Computed values

Formula & Symmetry & System & measured & Functional & Result \\
\hline
tetragonal Cs2WNF5 & I4mm & - & - & r2SCAN & density 4.68 g/cm³; cohesive energy 4.66 eV/atom \\
tetragonal HfPt2Cu & I4/mmm & - & - & r2SCAN & density 16.99 g/cm³; energy above competing phases -36 meV/atom; cohesive energy 6.33 eV/atom; states at Fermi level 0.35 per eV per atom \\
orthorhombic Ba2YO2(AsO4) & Amm2 & - & - & HSE06 & calculated least direct gap 5.00 eV; density 5.74 g/cm³; energy above competing phases 93 meV/atom \\
hexagonal ScMn8Ge4 & P6/mmm & - & - & r2SCAN & largest atomic moment 4.06 μB; magnetisation 0.42 T; size of the spin polarisation at Fermi level 72 %; lead of parallel spins over the best other order -153 meV per magnetic atom \\
monoclinic MnFeF6 & P21/c & - & - & PBE & largest atomic moment 3.76 μB; magnetisation 0.11 T; size of the spin polarisation at Fermi level 100 %; lead of parallel spins over the best other order -115 meV per magnetic atom \\
ScNiAl2 & Cmcm & - & - & PBE & density 4.08 g/cm³; energy above competing phases -50 meV/atom; cohesive energy 4.59 eV/atom; states at Fermi level 0.45 per eV per atom \\
monoclinic CrVO3(OH) & P21 & - & - & r²SCAN+U+rVV10 & density 4.61 g/cm³ \\
triclinic Ag3Au5S4 & P1 & - & - & r²SCAN+rVV10 & volume 20 Å³/atom \\
RbNaCrO4 & P3 & - & - & r2SCAN & magnetic moment 0.0 μB/atom \\
rhombohedral FrPdF3 & R-3m & - & - & HSE06 & largest atomic moment 1.44 μB; magnetisation 0.12 T \\
Li7CuO2(O2)4 & C2/m & - & - & PBE & largest atomic moment 0.34 μB; magnetisation 0.00 T; size of the spin polarisation at Fermi level 0.0 %; lead of parallel spins over the best other order 0.0 meV per magnetic atom \\
M-GdTaO4 & - & - & GdTaO4 (P2/c): volume = 12.61 Å³/atom (diffraction) & r2SCAN & volume 13 Å³/atom \\
tetragonal Cs3OCl & I4/mcm & - & - & PBEsol & calculated least direct gap 0.93 eV \\
monoclinic Cr2GeAs & P21 & - & - & PBE & largest atomic moment 1.42 μB; magnetisation 0.56 T; size of the spin polarisation at Fermi level 31 %; lead of parallel spins over the best other order 8 meV per magnetic atom \\
chalcopyrite LiInS2 & - & - & - & HSE06 & formation energy -1.1 eV/atom \\
cubic Nd3Cu3Sb4 & I-43d & - & - & r²SCAN+rVV10 & density 8.08 g/cm³; energy above competing phases -9 meV/atom \\
orthorhombic Li2SrH4 & Cmmm & - & - & DD-r²SCANH with spin-orbit coupling & excess of the least direct gap over the band gap by DD-r2SCANH 0.54 eV \\
hexagonal ScPtCu & P-62m & - & - & r2SCAN & volume 17 Å³/atom \\
CoCl2 & I41/amd & - & CoCl2 (hexagonal, R-3m): formation enthalpy = -312.5 kJ/mol (298 K) & r²SCAN+rVV10 & formation energy -1.1 eV/atom \\
tetragonal LiAlS2 & P43212 & - & - & r2SCAN & density 1.99 g/cm³; cohesive energy 4.21 eV/atom \\
RbCuC2 & P63/mmc & - & - & HSE06 & calculated least direct gap 3.53 eV; density 2.29 g/cm³ \\
tetragonal Cs2CaH4 & I4/mmm & - & - & r2SCAN & electronic permittivity by r2SCAN 3.07 \\
trigonal Th3O4NH & P3m1 & - & - & r2SCAN & density 9.73 g/cm³; energy above competing phases 8 meV/atom; cohesive energy 7.31 eV/atom \\
hexagonal CoZrNb2S6 & P6322 & - & - & r2SCAN & formation energy -1.3 eV/atom \\
Hf7Ir3 & P63mc & - & - & r2SCAN & formation energy -0.7 eV/atom \\
orthorhombic KBiHfS4 & Pmma & - & - & r2SCAN & density 4.54 g/cm³; cohesive energy 4.36 eV/atom \\
tetragonal Mn4AsBr5 & I41/a & - & - & r²SCAN+U+rVV10 & magnetic moment 0.0 μB/atom \\
orthorhombic Al2VO4 & Imma & element: V & - & PBEsol+U+V & mean U by linear response 6.23 eV; mean V to the ligands by linear response 0.79 eV; d share of the valence-band top by PBEsol+U+V 74 % \\
monoclinic RuReO4 & Pc & - & - & PBEsol & volume 11 Å³/atom \\
monoclinic LiCrO(SO4) & C2/c & - & - & r²SCAN+U & density 3.27 g/cm³ \\
hexagonal LaCoNS & P63mc & - & - & r²SCAN+rVV10 & magnetic moment 0.0 μB/atom \\
tetragonal Zr2AgH2 & I4/mmm & - & - & rev-vdW-DF2 & magnetic moment 0.0 μB/atom \\